{"compound": "AlGa2In3N6", "space_group": "Cm", "system": "applied [001]–[010] shear of +3.6%", "method": "GFN1-xTB (tight binding)", "energy relative to the unstrained structure [meV/atom]": 2.114, "shear stress [GPa]": 1.269}
{"compound": "GeO6SnZn2", "space_group": "R3", "system": "+2.25% (0001) biaxial strain", "method": "DFT (PBE)", "average volume per atom [Å3/atom]": 11.5}
{"compound": "AsCr2", "space_group": "P4/nmm", "system": "-2% (001) biaxial strain", "expt.": "unstrained AsCr2 (Cu2Sb type, P4/nmm): ordered moment = 1.34 μB (for Cr, site M(II))", "method": "DFT (PBE)", "mean density of states in a window of roughly ±0.4 eV centred on E_F [states/eV per atom]": 0.835, "maximum atom-resolved spin moment [μ_B]": 1.148}
{"compound": "ordered Mg0.5Zn0.5O", "space_group": "P3m1", "system": "applied [1-100]–[11-20] shear of +4.5%", "expt.": "Mg0.5Zn0.5O (alloy, P63mc): band gap = 4.5 eV (film)", "method": "HSE06@PBE", "calculated E_g (direct) [eV]": 3.383}
{"compound": "CuAgInSn", "space_group": "P3m1", "system": "+3% biaxial strain in the (10-10) plane", "method": "r2SCAN meta-GGA", "calculated E_gap [eV]": 0.00}
{"compound": "In3GaP4", "space_group": "I-43m", "expt.": "In0.75Ga0.25P (P63mc): band gap = 1.6 eV (nanostructure, 10 K, photoluminescence assigned to band-to-band emission)", "method": "HSEsol", "calculated E_gap [eV]": 0.00}
{"compound": "GeHfO4", "space_group": "P2/c", "expt.": "GeHfO4 (I41/a): bulk modulus = 242 GPa", "method": "MACE-MPA-0 (machine-learned potential)", "bulk modulus B_0 [GPa]": 162}
{"compound": "Ba2TiNbO6", "space_group": "P4/mmm", "method": "MACE-MPA-0 (machine-learned potential)", "remark": "without LO-TO splitting", "highest-frequency Γ mode without LO–TO splitting [cm^-1]": 463}
{"compound": "Sc2SeTe2", "space_group": "P-6m2", "system": "+1% (0001) biaxial strain", "method": "DFT (PBE)", "length of lattice vector a [angstrom]": 4.407, "c-axis lattice parameter [angstrom]": 9.346, "ρ_calc [g cm⁻³]": 4.480, "⟨d_NN⟩ [angstrom]": 2.818, "shortest Sc–X distance (X in the first shell) [angstrom]": 2.544, "first-shell Sc bond distance (max.) [angstrom]": 3.061}
{"compound": "Al2AsGa6P7", "space_group": "P3m1", "method": "PBEsol+D3(BJ)", "m_e* [m_e]": 0.29}
{"compound": "CHf2Si", "space_group": "R-3m", "system": "applied [11-20]–[0001] shear of +1.12%", "method": "DFT (PBE)", "mean density of states in a window of roughly ±0.2 eV centred on E_F [states/eV per atom]": 0.364, "energy relative to the unstrained structure [meV/atom]": 0.502, "shear stress [GPa]": 0.907}
{"compound": "Al3Ga3N4P2", "space_group": "Cm", "system": "-2.4% (001) biaxial strain", "method": "rev-vdW-DF2", "mean density of states in a window of roughly ±0.4 eV centred on E_F [states/eV per atom]": 0.042}
{"compound": "Al2CuRh", "space_group": "P4/mmm", "method": "DFT (PBE)", "formation energy from the elements [eV per atom]": -0.64}
{"compound": "CdMg2Tl", "space_group": "F-43m", "method": "PBEsol+D3(BJ)-ATM", "mean density of states in a window of roughly ±0.2 eV centred on E_F [states/eV per atom]": 0.442}
{"compound": "CSn7", "space_group": "P-43m", "system": "-4.5% (001) biaxial strain", "method": "DFT (PBEsol)", "average volume per atom [Å3/atom]": 28.6}
{"compound": "CSTi2 MAX phase", "system": "pressure: 2 GPa", "expt.": "CSTi2 (MAX phase, P63/mmc) at ambient pressure: band gap = 0 eV (a metal, no gap)", "method": "DFT (PBE)", "calculated E_gap [eV]": 0.00}